Computed values

ZrS (P4/nmm, tetragonal), wavelength: 930, thickness: 10 by r2SCAN, for the best-conducting or the mean polarisation → lowest plasmon energy for the most conductive or the average polarisation 3.57 eV
Ag2HgSiS4 (Pmn21) by r2SCAN+rVV10 → ΔHf -0.4 eV per atom
TiTaRu2 (Fm-3m, cubic) by Eliashberg theory (on r2SCAN's linear response, with PBEsol's spin-orbit correction) → γ (r2SCAN, with SOC correction if any) 11.22 mJ/(mol K²), superconducting transition temperature from anisotropic Eliashberg theory in r2SCAN, including any correction for spin-orbit coupling 6.8 K, electron-phonon coupling strength from r²SCAN with any correction for spin-orbit interaction 0.77, Tc (iso. Eliashberg, r2SCAN, incl. any SOC correction) 6.6 K, relative spread of the superconducting gap over the Fermi surface (r2SCAN, with any SOC correction) 62 %, London magnetic penetration depth of the defect-free crystal (r2SCAN plus any SOC correction) 57 nm
Ca4YO(BO3)3 (Cm, monoclinic) by r2SCAN → rigidity modulus 45 GPa, elastic modulus 119 GPa
Ca2ZnAsN (P2_1/m, monoclinic) by BSE on r2SCAN → linear dichroism at the N 1s absorption edge 2.29 Mb, E_CBM − E_peak for the first N K-edge XANES peak (BSE) -0.7 eV
CsAlF4 (P-62m) by DD-RSH-CAM with spin-orbit coupling → calculated E_gap 13.4 eV
CuV5O12 (C2) by r2SCAN+U with independent particles and r2SCAN+U's gap, at long wavelengths → independent-particle birefringence Δn in the long-wavelength limit 0.367, long-wavelength refractive index (IPA) 2.62
Ru7B3 (P6_3mc, hexagonal) by r2SCAN → room-temperature resistivity 135 μΩ·cm
CuInSeS (I2_12_12_1, orthorhombic) by r2SCAN+rVV10 → B0 71 GPa
BaAgSeF (P4/nmm, tetragonal) by HSE06+D3 → mean atomic volume 21 Å³/atom
full-Heusler Rh2MnSn by r2SCAN → mean atomic volume 15 Å³/atom [observed: volume = 15.20 Å³/atom (diffraction)]
Ba3Ag2Au3 (Cmcm) by r2SCAN+rVV10 → ΔHf -0.6 eV per atom
BaHf(BO3)2 (R-3c, rhombohedral) by HSE06, on the structure from r2SCAN → high-frequency dielectric constant (HSE06) 3.07
beta-NaMnO2 by r2SCAN+U → r2SCAN+U BTE phonon MFP at 50% thermal conductivity accumulation at 300 K 14.8 nm, 4-phonon to total scattering rate ratio τ_4ph⁻¹/τ_tot⁻¹ for heat-carrying modes (phonon BTE, r2SCAN+U, 300 K) 18.0 %
BiGa2S4 (P4/nnc, tetragonal), temperature: 600, bands: hse06, doping: 19 by r2SCAN's bands fitted to HSE06's (without spin-orbit coupling) → signed HSE06 gap of the bands employed (negative when valence and conduction bands overlap) 3.29 eV
Hf2NiGa3 (R-3m), (21-31) surface by r2SCAN → surface energy per unit area 1.8 J/m2